When SC16 GaAs in Pa-3 (+1% uniaxial strain along [110]) is calculated with MACE-MPA-0 (machine-learned potential), the cell volume per atom is 22.2 Å³/atom. In the lab, unstrained GaAs (F-43m) shows a volume of 22.59 Å³/atom (diffraction).

When As$_{2}$In$_{3}$P in I$\bar{4}$m2, #119 is calculated with DFT-LDA, the cell volume per atom is 26.7 Å³/atom.

We ran DFT (r2SCAN) on strontium zirconium titanium oxide (Sr$_{4}$Zr$_{3}$TiO$_{12}$) in P4/mmm, #123 (at a pressure of 2 GPa) and found that its cell volume per atom is 13.6 Å³/atom.

We ran DFT (PBEsol) on S$_{3}$Sn$_{4}$Te in Cmmm, #65 (at a pressure of 4 GPa) and found that its cell volume per atom is 23.8 Å³/atom.

When Heusler Fe$_{2}$GaTi (+1.5% equibiaxial strain in (001)) is calculated with MACE-MPA-0 (machine-learned potential), the cell volume per atom is 12.7 Å³/atom. Experiment gives unstrained Fe2GaTi (Fm-3m) a volume of 12.54 Å³/atom (diffraction).

When CdSrBa2Te4 in No. 74 (Imma order with 62% unlike pairs) is calculated with PET-OMat-S (machine-learned potential), the cell volume per atom is 39.1 Å³/atom.

When Ti3CoPd2Ge3 in Amm2 (+1% biaxial strain in the (001) plane) is calculated with PET-OMat-S (machine-learned potential), the cell volume per atom is 15.3 Å³/atom.

We ran SevenNet-l3i5+D3(BJ) (machine-learned potential) on Br$_{3}$F in Cmc2$_{1}$, #36 (at a pressure of 6 GPa) and found that its cell volume per atom is 21.0 Å³/atom.

We ran MACE-MPA-0+D3(BJ) (machine-learned potential) on Ag3PO4 in P-43n (+1.5% biaxial strain in the (001) plane) and found that its cell volume per atom is 14.0 Å³/atom. As measured, unstrained Ag3PO4 (P-43n) has a volume of 13.68 Å³/atom (diffraction).

We ran PET-MAD-S 1.6 (machine-learned potential) on magnesium lead sulfide (Mg$_{3}$Pb$_{4}$S$_{7}$) in R$\bar{3}$m, #166 (at a pressure of 6 GPa) and found that its cell volume per atom is 20.9 Å³/atom.

We ran DFT (r2SCAN) on Cu$_{2}$GeTe$_{3}$ in Imm2, #44 and found that its cell volume per atom is 26.8 Å³/atom.

When C$_{4}$SiTi$_{2}$W in P3m1, #156 is calculated with MACE-MPA-0 (machine-learned potential), the cell volume per atom is 12.4 Å³/atom.

We ran DFT (PBEsol) on calcium copper oxide (CaCuO$_{2}$) in Cmmm, #65 (at a pressure of 12 GPa) and found that its cell volume per atom is 10.6 Å³/atom.

When Ti3PtS8 in R-3m (at 4.5 GPa) is calculated with PET-MAD-S 1.6+D3(BJ) (machine-learned potential), the cell volume per atom is 17.7 Å³/atom.

We ran DFT (PBEsol) on CdCu$_{2}$GeTe$_{4}$ in Ama2, #40 and found that its cell volume per atom is 28.4 Å³/atom.

When monoclinic GaAlIn8P6Sb4 in No. 5 is calculated with hybrid DFT (HSE06), the cell volume per atom is 28.0 Å³/atom.

We ran CHGNet 0.3.0 (machine-learned potential) on AlB$_{2}$Fe$_{2}$ MAB phase (+2.4% equibiaxial strain in (001)) and found that its cell volume per atom is 9.3 Å³/atom. In the lab, unstrained AlB2Fe2 (Cmmm) shows a volume of 9.28 Å³/atom (diffraction).

We ran DFT (PBEsol) on technetium copper fluoride (TcCuF$_{6}$) in R$\bar{3}$, #148 (-1.5% equibiaxial strain in (0001)) and found that its cell volume per atom is 12.1 Å³/atom.

We ran GAM on Be$_{2}$Cd$_{6}$Se$_{5}$Te$_{3}$ in P3m1, #156 and found that its cell volume per atom is 30.6 Å³/atom.

We ran DFT (PBEsol) on trigonal EuBa2Sb2 in No. 164 and found that its cell volume per atom is 39.8 Å³/atom.

We ran vdW-DF3-opt1 on AsCs$_{2}$F$_{6}$Rb in Fm$\bar{3}$m, #225 and found that its cell volume per atom is 20.5 Å³/atom.

When Se$_{2}$Sn$_{4}$Te$_{3}$Zn in R3m, #160 is calculated with DFT (PBEsol), the cell volume per atom is 27.4 Å³/atom.

When Sr2Ca4SeTe5 in C2/m (+1% uniaxial strain along [010]) is calculated with DFT (r2SCAN), the cell volume per atom is 33.3 Å³/atom.

When intermetallic BaMg$_{5}$Cd$_{2}$ in Immm, #71 is calculated with MACE-MPA-0 (machine-learned potential), the cell volume per atom is 27.6 Å³/atom.

We ran DFT (r2SCAN) on A15 V3Sn in Pm-3n (-2.4% uniaxial strain along [111]) and found that its cell volume per atom is 15.0 Å³/atom. When unstrained V3Sn (Pm-3n) is measured, the volume is 15.44 Å³/atom (diffraction).

When Ge$_{2}$MoSi$_{4}$Ta$_{2}$ in C2, #5 is calculated with DFT (PBEsol), the cell volume per atom is 14.5 Å³/atom.

We ran DFT-LDA on intermetallic Ni$_{3}$CuAl$_{2}$ in P3m1, #156 (+2.4% equibiaxial strain in (11$\bar{2}$0)) and found that its cell volume per atom is 11.7 Å³/atom.

When Au$_{2}$CdGeS$_{4}$ in Pmn2$_{1}$, #31 is calculated with DFT (r2SCAN), the cell volume per atom is 23.4 Å³/atom.

When intermetallic PtAg$_{3}$ in Pm$\bar{3}$m, #221 is calculated with MS-PBEl, the cell volume per atom is 16.4 Å³/atom.

We ran DFT (PBEsol) on NiPdPb2O8 in Imm2 and found that its cell volume per atom is 11.8 Å³/atom.

When Cd$_{6}$S$_{5}$Te in C2, #5 is calculated with PET-OMat-S+D3(BJ) (machine-learned potential), the cell volume per atom is 26.6 Å³/atom.

We ran DFT (r2SCAN) on strontium gallium silicide (Sr$_{4}$GaSi$_{3}$) in Pmm2, #25 (+0.5% uniaxial strain parallel to [001]) and found that its cell volume per atom is 28.7 Å³/atom.